First-principles data

Crystal & Symmetry & Method & Result & measured \\
\hline
Tl$_{2}$CeP$_{2}$S$_{7}$ & P2$_{1}$/c & DFT (LDA) & unit-cell parameter a 8.745 Å; lattice constant b 6.566 Å; lattice parameter c 20.229 Å; crystallographic angle β 107.05 deg & - \\
Fe2MnSi & Fm-3m & DFT (LDA) & unit-cell parameter a 5.469 Å & a = 5.685 Å (polycrystal, 295 K, X-ray diffraction) \\
Ca2Fe2O5 & Pnma & rev-vdW-DF2 & unit-cell parameter a 5.433 Å; lattice constant b 14.707 Å; lattice parameter c 5.540 Å & a = 5.425, b = 14.769, c = 5.598 Å (diffraction, on the paper's own axes) \\
BaH$_{2}$ & Pnma & BEEF-vdW & unit-cell parameter a 6.902 Å; lattice constant b 4.179 Å; lattice parameter c 7.933 Å & a = 6.792, b = 4.168, c = 7.858 Å (diffraction, on the paper's own axes) \\
MoSi2-type Hf2Cu & I4/mmm & revPBE+D3 & unit-cell parameter a 3.132 Å; lattice parameter c 11.037 Å & a = 3.17, c = 11.133 Å (MoSi2 type) \\
beta-Ge3N4 & P63/m & vdW-DF-cx & unit-cell parameter a 8.066 Å; lattice parameter c 3.090 Å & a = 8.038, c = 3.074 Å (powder) \\
D024 TiPd$_{3}$ & - & r2SCAN+D4 & unit-cell parameter a 5.493 Å; lattice parameter c 8.973 Å & a = 5.489, c = 8.964 Å (DO24) \\
ZnSeO$_{3}$ & Pbca & BEEF-vdW & unit-cell parameter a 6.486 Å; lattice constant b 12.028 Å; lattice parameter c 7.518 Å & a = 6.225, b = 11.976, c = 7.188 Å (diffraction, on the paper's own axes) \\
Cr$_{2}$N & P$\bar{3}$1m & DFT-PBEsol & unit-cell parameter a 4.726 Å; lattice parameter c 4.351 Å & a = 4.752, c = 4.429 Å \\
cubic Laves phase YAl$_{2}$ & - & DFT-PBE & unit-cell parameter a 7.877 Å & a = 7.863 Å (powder XRD) \\
CeRh$_{3}$ & Pm$\bar{3}$m & rVV10 & unit-cell parameter a 4.108 Å & a = 4.037 Å (Cu3Au type) \\
rhombohedral BiFeO3 & R3c & revPBE & unit-cell parameter a 5.664 Å; lattice parameter c 14.275 Å & a = 5.588, c = 13.867 Å (trigonal) \\
FeB-type LaSi & - & DFT (LDA) & unit-cell parameter a 8.308 Å; lattice constant b 3.929 Å; lattice parameter c 5.936 Å & a = 8.392, b = 3.999, c = 6.062 Å (X-ray diffraction, on the paper's own axes) \\
CrB & Cmcm & PBE+D3 & unit-cell parameter a 2.896 Å; lattice constant b 7.774 Å; lattice parameter c 2.890 Å & a = 2.967, b = 7.853, c = 2.927 Å (polycrystal, X-ray diffraction, on the paper's own axes) \\
InVO$_{4}$ & Cmcm & DFT (r2SCAN) & unit-cell parameter a 5.745 Å; lattice constant b 8.523 Å; lattice parameter c 6.645 Å & a = 5.765, b = 8.542, c = 6.592 Å (on the paper's own axes) \\
monoclinic ZnB₁₂O₁₄(OH)₁₀ & P2₁/c, monoclinic & r2SCANh & unit-cell parameter a 11.507 Å; lattice constant b 8.561 Å; lattice parameter c 8.648 Å; crystallographic angle β 102.42 deg & - \\
rock-salt TiC & Fm-3m & revPBE+D3 & unit-cell parameter a 4.270 Å & a = 4.326 Å \\
Sr$_{2}$InNbO$_{6}$ & P2$_{1}$/c & B3LYP & unit-cell parameter a 5.767 Å; lattice constant b 5.818 Å; lattice parameter c 10.009 Å; crystallographic angle β 125.26 deg & a = 5.735, b = 5.742 Å (neutron powder diffraction, on the paper's own axes) \\
B1 PbTe & - & B3LYP & unit-cell parameter a 6.667 Å & a = 6.454 Å (fcc, 298 K) \\
ZnMn2O4 & I41/amd & r2SCANh & unit-cell parameter a 5.692 Å; lattice parameter c 9.243 Å & a = 8.087 Å (tetragonally distorted spinel, 298 K, face-centred pseudo-cubic cell) \\
Ba2ZnWO6 & Fm-3m & MS2 & unit-cell parameter a 8.103 Å & a = 8.118 Å (diffraction) \\
ZrIr & Pm-3m & BEEF-vdW & unit-cell parameter a 3.313 Å & a = 3.318 Å (B2) \\
half-Heusler LaPdBi & - & r2SCAN+D3 & unit-cell parameter a 6.883 Å & a = 6.82 Å \\
gurimite (Ba$_{3}$V$_{2}$O$_{8}$) & - & AM05 & unit-cell parameter a 5.775 Å; lattice parameter c 21.213 Å & a = 5.785, c = 21.317 Å (powder X-ray diffraction) \\